Computed values

ordered GeS0.5Se1.5 in Cm, ε_biax = -3.6% in the (001) plane, all other strains zero / SevenNet-l3i5+D3(BJ) (machine-learned potential) (remark: doubtful: it relaxed to a cell whose proportions differ from the given one's by over 8%; without LO-TO splitting) / top optical phonon: 402 cm⁻¹
Cu-Zn-Al compound Cu3Zn2Al in Cmmm / DFT (r2SCAN) (remark: without LO-TO splitting) / top optical phonon: 307 cm⁻¹
L12 Fe3Ga in Pm-3m, +1% biaxial strain in the (001) plane / HSE03 (remark: without LO-TO splitting) / top optical phonon: 292 cm⁻¹
Ta-Ru-Ni-Cu compound TaRuNiCu in Pmmm, -2.4% (001) biaxial strain / PET-OMat-S (machine-learned potential) (remark: without LO-TO splitting) / top optical phonon: 255 cm⁻¹
In4N2PAs in R3m / DFT-PBEsol (remark: without LO-TO splitting) / top optical phonon: 508 cm⁻¹
rutile tin dioxide / BEEF-vdW (remark: without LO-TO splitting) / top optical phonon: 704 cm⁻¹ [experiment: highest zone-centre phonon 777 cm⁻¹ (rutile, single crystal, B2g mode)]
indium monotelluride in Fm-3m, uniaxial strain ε = -1% along [111] / DFT (r2SCAN) (remark: without LO-TO splitting) / top optical phonon: 84 cm⁻¹
InTiAl2Sb4 in I-4 / DFT (r2SCAN) (remark: doubtful: the run may have ended in a false, metastable or unconverged electronic or spin state; without LO-TO splitting) / top optical phonon: 299 cm⁻¹
Au5Sn in R32, +1.5% uniaxial strain along [0001], other dimensions held / CHGNet 0.3.0 (machine-learned potential) (remark: without LO-TO splitting) / top optical phonon: 56 cm⁻¹
strontium calcium platinum silicide (Sr2CaPt3Si6) in C2/m / DFT (r2SCAN) (remark: without LO-TO splitting) / top optical phonon: 366 cm⁻¹
SiC in Pnnm / PET-OMAD-S (machine-learned potential) (remark: without LO-TO splitting) / top optical phonon: 949 cm⁻¹ [experiment: SiC (3C (zinc blende), F-43m): highest zone-centre phonon 797.5 cm⁻¹ (292 K, FTIR reflectance)]
wurtzite boron phosphide, uniaxial strain ε = +1% along [11-20] / DFT (r2SCAN) (remark: without LO-TO splitting) / top optical phonon: 813 cm⁻¹ [experiment: unstrained BP (zinc blende, F-43m): highest zone-centre phonon 794 cm⁻¹ (300 K, Raman scattering)]
aluminum germanide (Al2Ge) in P63/mmc / HSE06+D3(BJ) (remark: without LO-TO splitting) / top optical phonon: 437 cm⁻¹
wakefieldite (yttrium orthovanadate), -3% (001) biaxial strain / DFT (r2SCAN) (remark: without LO-TO splitting) / top optical phonon: 954 cm⁻¹ [experiment: unstrained YVO4 (I41/amd): highest zone-centre phonon 892 cm⁻¹ (Raman scattering)]
titanium vanadium carbide (Ti2VC2) in R-3m / PET-OMat-S (machine-learned potential) (remark: without LO-TO splitting) / top optical phonon: 652 cm⁻¹
rock salt strontium oxide / DFT-PBEsol (remark: without LO-TO splitting) / top optical phonon: 206 cm⁻¹ [experiment: highest zone-centre phonon 224 cm⁻¹]
ordered Al0.75Ga0.25P0.5As0.5 in Amm2, +1.6% strain along the [100] axis, no transverse cell relaxation / DFT-PBEsol (remark: without LO-TO splitting) / top optical phonon: 412 cm⁻¹
K3GeSe3 in C2/m, -3.6% (010) biaxial strain / DFT-PBEsol (remark: without LO-TO splitting) / top optical phonon: 301 cm⁻¹
zirconium carbide (Zr3C2) in P-3m1 / DFT-PBEsol (remark: without LO-TO splitting) / top optical phonon: 574 cm⁻¹
Ca4SSe3 in P4/mmm / DFT-PBEsol (remark: without LO-TO splitting) / top optical phonon: 261 cm⁻¹
MgZn7O8 in P3m1, +1.5% biaxial strain in the (0001) plane / DFT (r2SCAN) (remark: without LO-TO splitting) / top optical phonon: 543 cm⁻¹
Ru-Al-Cu compound Ru2AlCu in R-3m, cell parameters taken from Ru2NiCu / PET-OMat-S (machine-learned potential) (remark: without LO-TO splitting) / top optical phonon: 389 cm⁻¹
CdSiN2 in I-42d, +2.4% (001) biaxial strain / r2SCAN+D4 (remark: without LO-TO splitting) / top optical phonon: 917 cm⁻¹
gallium aluminum phosphide (Ga2AlP3) in Pmm2 / DFT (r2SCAN) (remark: without LO-TO splitting) / top optical phonon: 453 cm⁻¹
cadmium oxide in Fm-3m, uniaxial strain ε = -0.8% along [001] / PET-OMat-S (machine-learned potential) (remark: without LO-TO splitting) / top optical phonon: 253 cm⁻¹ [experiment: unstrained CdO (rocksalt, Fm-3m): highest zone-centre phonon 262 cm⁻¹ (infrared measurements)]
Mg-Co-Cu compound Mg3Co2Cu in Cmmm / PET-OMat-S (machine-learned potential) (remark: without LO-TO splitting) / top optical phonon: 322 cm⁻¹
ordered InAs0.5P0.25Sb0.25 in I-4 / PET-OMAD-S+D3(BJ) (machine-learned potential) (remark: without LO-TO splitting) / top optical phonon: 308 cm⁻¹
ordered Ga0.2Sc0.8N in I4/m / SevenNet-l3i5 (machine-learned potential) (remark: without LO-TO splitting) / top optical phonon: 571 cm⁻¹
BaCaGa4O8 in Imm2 / DFT (r2SCAN) (remark: without LO-TO splitting) / top optical phonon: 781 cm⁻¹
sodium thallium sulfide (NaTlS) in P3m1 / hybrid DFT (HSE06) (remark: without LO-TO splitting) / top optical phonon: 206 cm⁻¹
V2ZrN in Cmmm / MACE-MPA-0 (machine-learned potential) (remark: without LO-TO splitting) / top optical phonon: 487 cm⁻¹
B2Al3P3Sb2 in R3m / DFT (r2SCAN) (remark: without LO-TO splitting) / top optical phonon: 671 cm⁻¹